Formula  Space group  System  experiment  Theory  Result
B3 Ca4 K1 O9  Amm2  -  -  a learned potential, harmonic, on a structure that the potential relaxed and DFT didn't  MLIP-predicted lowest ω_opt(Γ) (< 0 if imaginary) 52 cm-1; highest Γ-point phonon frequency without LO-TO splitting (machine-learning potential) 1351 cm-1; lowest phonon frequency at cell-doubling wavevectors from a machine-learning potential (negative if imaginary) 28 cm-1; largest imaginary phonon frequency from a machine-learning potential (given as negative, 0 if none) 0 cm-1; maximum phonon frequency (machine-learning potential) 1453 cm-1; mean phonon frequency ⟨ω⟩ (MLIP) 468 cm-1
Ba2 Li7 Pd1  R3m  element: Ba  -  PET-MAD, harmonic (on a structure that the potential relaxed and DFT didn't)  MLIP-predicted lowest ω_opt(Γ) (< 0 if imaginary) 32 cm-1; highest Γ-point phonon frequency without LO-TO splitting (machine-learning potential) 361 cm-1; lowest phonon frequency at cell-doubling wavevectors from a machine-learning potential (negative if imaginary) 18 cm-1; largest imaginary phonon frequency from a machine-learning potential (given as negative, 0 if none) 0 cm-1; maximum phonon frequency (machine-learning potential) 368 cm-1; mean phonon frequency ⟨ω⟩ (MLIP) 186 cm-1
Pd5InP  P4/mmm  -  -  PET-MAD, harmonic (on a structure that the potential relaxed and DFT didn't)  MLIP-predicted lowest ω_opt(Γ) (< 0 if imaginary) 80 cm-1; highest Γ-point phonon frequency without LO-TO splitting (machine-learning potential) 312 cm-1; lowest phonon frequency at cell-doubling wavevectors from a machine-learning potential (negative if imaginary) 43 cm-1; largest imaginary phonon frequency from a machine-learning potential (given as negative, 0 if none) 0 cm-1; maximum phonon frequency (machine-learning potential) 312 cm-1; mean phonon frequency ⟨ω⟩ (MLIP) 156 cm-1
Na8Ge7O18  R-3  -  -  a learned potential, harmonic, on a structure that the potential relaxed and DFT didn't  MLIP-predicted lowest ω_opt(Γ) (< 0 if imaginary) 52 cm-1; highest Γ-point phonon frequency without LO-TO splitting (machine-learning potential) 947 cm-1; lowest phonon frequency at cell-doubling wavevectors from a machine-learning potential (negative if imaginary) -117 cm-1; largest imaginary phonon frequency from a machine-learning potential (given as negative, 0 if none) -117 cm-1; maximum phonon frequency (machine-learning potential) 989 cm-1
Ag1 K1 Te1  P4/nmm  element: Ag  -  PET-OMAD, harmonic (on a structure that the potential relaxed and DFT didn't)  MLIP-predicted lowest ω_opt(Γ) (< 0 if imaginary) 25 cm-1; highest Γ-point phonon frequency without LO-TO splitting (machine-learning potential) 134 cm-1; lowest phonon frequency at cell-doubling wavevectors from a machine-learning potential (negative if imaginary) 14 cm-1; largest imaginary phonon frequency from a machine-learning potential (given as negative, 0 if none) 0 cm-1; maximum phonon frequency (machine-learning potential) 144 cm-1; mean phonon frequency ⟨ω⟩ (MLIP) 87 cm-1
Hg4 Mg3 Sn1  Pmmm  -  -  PET-OMAD, harmonic (on a structure that the potential relaxed and DFT didn't)  MLIP-predicted lowest ω_opt(Γ) (< 0 if imaginary) -20 cm-1; highest Γ-point phonon frequency without LO-TO splitting (machine-learning potential) 194 cm-1; lowest phonon frequency at cell-doubling wavevectors from a machine-learning potential (negative if imaginary) -30 cm-1; largest imaginary phonon frequency from a machine-learning potential (given as negative, 0 if none) -30 cm-1; maximum phonon frequency (machine-learning potential) 250 cm-1
Ge1 Ir2 Sn1  Pmmn  -  -  a learned potential, harmonic, on a structure that the potential relaxed and DFT didn't  MLIP-predicted lowest ω_opt(Γ) (< 0 if imaginary) 18 cm-1; highest Γ-point phonon frequency without LO-TO splitting (machine-learning potential) 258 cm-1; lowest phonon frequency at cell-doubling wavevectors from a machine-learning potential (negative if imaginary) -45 cm-1; largest imaginary phonon frequency from a machine-learning potential (given as negative, 0 if none) -45 cm-1; maximum phonon frequency (machine-learning potential) 277 cm-1
Ag1 In3 Sr1  I4mm  element: Sr  -  PET-MAD, harmonic (on a structure that the potential relaxed and DFT didn't)  MLIP-predicted lowest ω_opt(Γ) (< 0 if imaginary) 54 cm-1; highest Γ-point phonon frequency without LO-TO splitting (machine-learning potential) 173 cm-1; lowest phonon frequency at cell-doubling wavevectors from a machine-learning potential (negative if imaginary) 35 cm-1; largest imaginary phonon frequency from a machine-learning potential (given as negative, 0 if none) 0 cm-1; maximum phonon frequency (machine-learning potential) 180 cm-1; mean phonon frequency ⟨ω⟩ (MLIP) 94 cm-1
RbBi2F7  Cmmm  -  -  PET-MAD, harmonic, on a structure that the potential relaxed and DFT didn't  MLIP-predicted lowest ω_opt(Γ) (< 0 if imaginary) -66 cm-1; highest Γ-point phonon frequency without LO-TO splitting (machine-learning potential) 458 cm-1; lowest phonon frequency at cell-doubling wavevectors from a machine-learning potential (negative if imaginary) -69 cm-1; largest imaginary phonon frequency from a machine-learning potential (given as negative, 0 if none) -69 cm-1; maximum phonon frequency (machine-learning potential) 507 cm-1
In1 Rh2 Zr1  Fm-3m  -  -  a learned potential, harmonic, on a structure that the potential relaxed and DFT didn't  MLIP-predicted lowest ω_opt(Γ) (< 0 if imaginary) 138 cm-1; highest Γ-point phonon frequency without LO-TO splitting (machine-learning potential) 197 cm-1; lowest phonon frequency at cell-doubling wavevectors from a machine-learning potential (negative if imaginary) 94 cm-1; largest imaginary phonon frequency from a machine-learning potential (given as negative, 0 if none) -26 cm-1; maximum phonon frequency (machine-learning potential) 219 cm-1
H3 Ta1 W1  P4/nmm  element: H  -  a learned potential, harmonic, on a structure that the potential relaxed and DFT didn't  MLIP-predicted lowest ω_opt(Γ) (< 0 if imaginary) 69 cm-1; highest Γ-point phonon frequency without LO-TO splitting (machine-learning potential) 1402 cm-1; lowest phonon frequency at cell-doubling wavevectors from a machine-learning potential (negative if imaginary) 38 cm-1; largest imaginary phonon frequency from a machine-learning potential (given as negative, 0 if none) 0 cm-1; maximum phonon frequency (machine-learning potential) 1459 cm-1; mean phonon frequency ⟨ω⟩ (MLIP) 834 cm-1
Ag4 As2 Sr1  R-3m  -  -  a learned potential, harmonic, on a structure that the potential relaxed and DFT didn't  MLIP-predicted lowest ω_opt(Γ) (< 0 if imaginary) 55 cm-1; highest Γ-point phonon frequency without LO-TO splitting (machine-learning potential) 162 cm-1; lowest phonon frequency at cell-doubling wavevectors from a machine-learning potential (negative if imaginary) -25 cm-1; largest imaginary phonon frequency from a machine-learning potential (given as negative, 0 if none) -25 cm-1; maximum phonon frequency (machine-learning potential) 190 cm-1
chalcopyrite silver selenogallate  I-42d  element: Ag  highest zone-centre phonon = 252.1 cm⁻¹ (polarised infrared spectroscopy)  a learned potential, harmonic, on a structure that the potential relaxed and DFT didn't  MLIP-predicted lowest ω_opt(Γ) (< 0 if imaginary) 24 cm-1; highest Γ-point phonon frequency without LO-TO splitting (machine-learning potential) 253 cm-1; lowest phonon frequency at cell-doubling wavevectors from a machine-learning potential (negative if imaginary) 25 cm-1; largest imaginary phonon frequency from a machine-learning potential (given as negative, 0 if none) 0 cm-1; maximum phonon frequency (machine-learning potential) 282 cm-1; mean phonon frequency ⟨ω⟩ (MLIP) 145 cm-1
Bi2 F3 K1 O2  I4/mmm  -  -  PET-MAD, harmonic, on a structure that the potential relaxed and DFT didn't  MLIP-predicted lowest ω_opt(Γ) (< 0 if imaginary) -79 cm-1; highest Γ-point phonon frequency without LO-TO splitting (machine-learning potential) 548 cm-1; lowest phonon frequency at cell-doubling wavevectors from a machine-learning potential (negative if imaginary) -89 cm-1; largest imaginary phonon frequency from a machine-learning potential (given as negative, 0 if none) -89 cm-1; maximum phonon frequency (machine-learning potential) 589 cm-1
Li2WO4·H2O  P2_1  -  -  a learned potential, harmonic, on a structure that the potential relaxed and DFT didn't  MLIP-predicted lowest ω_opt(Γ) (< 0 if imaginary) 61 cm-1; highest Γ-point phonon frequency without LO-TO splitting (machine-learning potential) 3770 cm-1; lowest phonon frequency at cell-doubling wavevectors from a machine-learning potential (negative if imaginary) 28 cm-1; largest imaginary phonon frequency from a machine-learning potential (given as negative, 0 if none) 0 cm-1; maximum phonon frequency (machine-learning potential) 3773 cm-1; mean phonon frequency ⟨ω⟩ (MLIP) 662 cm-1
Na4LiZr2F13  C2/m  element: Li  -  a learned potential, harmonic, on a structure that the potential relaxed and DFT didn't  MLIP-predicted lowest ω_opt(Γ) (< 0 if imaginary) -49 cm-1; highest Γ-point phonon frequency without LO-TO splitting (machine-learning potential) 596 cm-1; lowest phonon frequency at cell-doubling wavevectors from a machine-learning potential (negative if imaginary) -99 cm-1; largest imaginary phonon frequency from a machine-learning potential (given as negative, 0 if none) -99 cm-1; maximum phonon frequency (machine-learning potential) 628 cm-1
lithium borofluoride (LiBF4)  P2_1  -  -  a learned potential, harmonic, on a structure that the potential relaxed and DFT didn't  MLIP-predicted lowest ω_opt(Γ) (< 0 if imaginary) 57 cm-1; highest Γ-point phonon frequency without LO-TO splitting (machine-learning potential) 1184 cm-1; lowest phonon frequency at cell-doubling wavevectors from a machine-learning potential (negative if imaginary) 35 cm-1; largest imaginary phonon frequency from a machine-learning potential (given as negative, 0 if none) 0 cm-1; maximum phonon frequency (machine-learning potential) 1216 cm-1; mean phonon frequency ⟨ω⟩ (MLIP) 456 cm-1
K2 Li1 Na3 Sb2  P-4m2  element: Li  -  PET-MAD, harmonic (on a structure that the potential relaxed and DFT didn't)  MLIP-predicted lowest ω_opt(Γ) (< 0 if imaginary) 64 cm-1; highest Γ-point phonon frequency without LO-TO splitting (machine-learning potential) 240 cm-1; lowest phonon frequency at cell-doubling wavevectors from a machine-learning potential (negative if imaginary) 33 cm-1; largest imaginary phonon frequency from a machine-learning potential (given as negative, 0 if none) 0 cm-1; maximum phonon frequency (machine-learning potential) 245 cm-1; mean phonon frequency ⟨ω⟩ (MLIP) 128 cm-1
O5 Sb2 Si1  C2/c  -  -  a learned potential, harmonic, on a structure that the potential relaxed and DFT didn't  MLIP-predicted lowest ω_opt(Γ) (< 0 if imaginary) 27 cm-1; highest Γ-point phonon frequency without LO-TO splitting (machine-learning potential) 1085 cm-1; lowest phonon frequency at cell-doubling wavevectors from a machine-learning potential (negative if imaginary) 20 cm-1; maximum phonon frequency (machine-learning potential) 1116 cm-1
Cu10 Li4 Na3  P4/mmm  element: Na  -  a learned potential, harmonic, on a structure that the potential relaxed and DFT didn't  MLIP-predicted lowest ω_opt(Γ) (< 0 if imaginary) 24 cm-1; highest Γ-point phonon frequency without LO-TO splitting (machine-learning potential) 456 cm-1; lowest phonon frequency at cell-doubling wavevectors from a machine-learning potential (negative if imaginary) 6 cm-1; largest imaginary phonon frequency from a machine-learning potential (given as negative, 0 if none) 0 cm-1; maximum phonon frequency (machine-learning potential) 456 cm-1; mean phonon frequency ⟨ω⟩ (MLIP) 178 cm-1
B2 K3 Nb3 O12  P31m  -  -  a learned potential, harmonic, on a structure that the potential relaxed and DFT didn't  MLIP-predicted lowest ω_opt(Γ) (< 0 if imaginary) 83 cm-1; highest Γ-point phonon frequency without LO-TO splitting (machine-learning potential) 1342 cm-1; lowest phonon frequency at cell-doubling wavevectors from a machine-learning potential (negative if imaginary) 7 cm-1; largest imaginary phonon frequency from a machine-learning potential (given as negative, 0 if none) 0 cm-1; maximum phonon frequency (machine-learning potential) 1445 cm-1; mean phonon frequency ⟨ω⟩ (MLIP) 417 cm-1